Calculated properties

compound; space group; system; experimental value; method; remark; result
Ga; Cmce; -2.4% biaxial strain in the (001) plane; unstrained Ga (Cmce): volume 19.59 Å³/atom (diffraction); SevenNet-0 (machine-learned potential); doubtful: it relaxed to a cell whose proportions differ from the given one's by over 8%; volume per atom 20.1 Å³/atom
TiRu₂Cu; P4/mmm, no. 123; -; -; WC; -; "N(E) within ~0.2 eV of EF 1.138 states/eV per atom; ⟨vF⟩ 3.306 10⁵ m/s"
beta-NaFeO2-type lithium selenoindate; -; (010) biaxial strain, ε = -2%; -; PBEsol; -; electron effective mass m* 0.21 m₀
chalcopyrite copper gallium ditelluride; I4̄2d, no. 122; (001) biaxial strain, ε = +1.6%; unstrained CuGaTe2 (chalcopyrite, I-42d): band gap 1.23 eV; PBE0; -; calculated band gap 1.64 eV
WMoS3Se; Cm; -; -; PBE+D3(BJ); -; volume per atom 17.8 Å³/atom
alpha-trisilicon tetranitride; P31c, no. 159; [0001] axis strained uniaxially by +0.8%; -; GFN1-xTB (tight binding); -; "strain energy per atom 0.631 meV/atom; applied uniaxial stress (σ > 0 for tension) 2.175 GPa"
MgZnSiO₄; C2/m, no. 12; [010] axis strained uniaxially by -3%; -; PBE; -; volume per atom 10.9 Å³/atom
Ga₃P₂As; P3m1, no. 156; (0001) plane strained biaxially by +1.6%, remaining dimensions unchanged; -; PBEsol; -; electron effective mass m* 0.07 m₀
TiPtSi₄; Amm2, no. 38; -; -; PBE; doubtful: it includes the strain energy of another functional's geometry; heat of formation -0.20 eV atom⁻¹
Sr₂TiNbO₆; P4/mmm, no. 123; -; -; LDA; -; N(E) within ~0.2 eV of EF 0.186 states/eV per atom
WMoO₆; -; sheet, -1.5% in-plane biaxial strain; -; r²SCAN; doubtful; EA 7.96 eV
SnSiO₄; Pmma, no. 51; -; -; revPBE; -; electron effective mass m* 0.52 m₀
LaPd₂Si₂; I4/mmm, no. 139; (001) biaxial strain, ε = -0.75%; unstrained LaPd2Si2 (ThCr2Si2-type tetragonal, I4/mmm): a = 4.284, c = 9.862 Å (powder X-ray diffraction); PBE; -; "a-axis length 4.272 Å; lattice constant c 10.05 Å; density 7.388 g/cm³; ⟨dNN⟩ 2.617 Å; minimum first-shell distance around Si 2.413 Å; d_max from Si to its first coordination shell 2.503 Å"
Tl₉Sb₂AsS₉; P3m1, no. 156; -; -; HSE06@PBE; -; calculated band gap 2.10 eV
WTaSe₂Te₂; P3m1, no. 156; pressure: 4 GPa; -; rev-vdW-DF2; -; volume change -7.184 %
CSi₃; P3m1, no. 156; -; -; LDA; -; wavenumber of the lowest-lying optical phonon at the Brillouin zone centre (negative if imaginary) 134.7 cm⁻¹
W3Mo2; Fmmm; -3% biaxial strain in the (001) plane; -; SCAN; -; N(E) within ~0.2 eV of EF 0.480 states/eV per atom
Sr₂RuSnO₆; P4/mbm, no. 127; -; -; HSE06; -; magnetic moment per atom 0.20 Bohr magnetons per atom
ZrGe2O6; C222; -; -; PBEsol; -; calculated band gap 4.03 eV
wurtzite beryllium monoxide; P6₃mc, no. 186; (101̄0) biaxial strain, ε = +1.6%; -; MACE-MPA-0 (machine-learned potential); -; wavenumber of the lowest-lying optical phonon at the Brillouin zone centre (negative if imaginary) 300.9 cm⁻¹
SbFeO₃; R3c, no. 161; shear strain of +2.25% between the [112̄0] and [0001] directions; -; PBEsol; doubtful; calculated Eg^dir 0.994 eV
silver sulfobromide; R32, no. 155; -; -; r²SCAN; -; "orientationally averaged effective hole mass (harmonic average) 1.273 m₀; total-energy difference E − E_R3 10.02 meV/atom"
Ti; Im-3m; at 6 GPa; "Ti (β, Im-3m) at ambient pressure: a = 3.306 Å (X-ray diffraction); Ti (β, bcc, Im-3m) at ambient pressure: density 4.35 g/cm³ (high-temperature phase)"; PBE; -; "a-axis length 3.194 Å; density 4.877 g/cm³; ⟨dNN⟩ 2.766 Å; minimum first-shell distance around Ti 2.766 Å; d_max from Ti to its first coordination shell 2.766 Å; volume change -5.022 %"
Al₂CS; R3m, no. 160; -; -; PBE; -; static relative permittivity 11.2
In₄P₂AsSb; P4̄m2, no. 115; pressure: 4 GPa; -; MACE-MPA-0 (machine-learned potential); without LO-TO splitting; highest Γ-point phonon frequency 322 cm⁻¹
MgHgBr₄; P4̄m2, no. 115; -; -; PBE+D3(BJ); -; orientationally averaged effective hole mass (harmonic average) 1.127 m₀
Ag₃Cu₃Sn₂; Pm, no. 6; -; -; LAK; doubtful: it includes the strain energy of another functional's geometry; heat of formation 0.18 eV atom⁻¹
HfTi2VO8; Pmmm; +3.6% shear strain between [010] and [001]; -; PBE; -; "⟨dNN⟩ 1.972 Å; minimum first-shell distance around Ti 1.944 Å; d_max from Ti to its first coordination shell 2.053 Å"
Ni₅Co₃Al₈; Pmmm, no. 47; constrained to the Ru₅Co₃Al₈ lattice; -; PBE; -; "N(E) within ~0.4 eV of EF 0.483 states/eV per atom; spin polarisation in the vicinity of the Fermi level 1.22 %; maximum spin magnetic moment on a single atom 0.806 Bohr magnetons"
D03 Fe₃Ga; -; spins antiparallel between neighbouring (110) planes; Fe3Ga (Fm-3m): ordered moment 2.5 μB (for Fe); LDA (VWN); -; "N(E) within ~0.4 eV of EF 1.253 states/eV per atom; maximum spin magnetic moment on a single atom 2.152 Bohr magnetons"
Ba2FeWO6; Fm-3m; +2% biaxial strain in the (001) plane; unstrained Ba2FeWO6 (Fm-3m): volume 13.46 Å³/atom (diffraction); PBEsol; -; volume per atom 13.4 Å³/atom
WPCl; P6̄m2, no. 187; -; -; PBE+D3(BJ); -; N(E) within ~0.2 eV of EF 0.653 states/eV per atom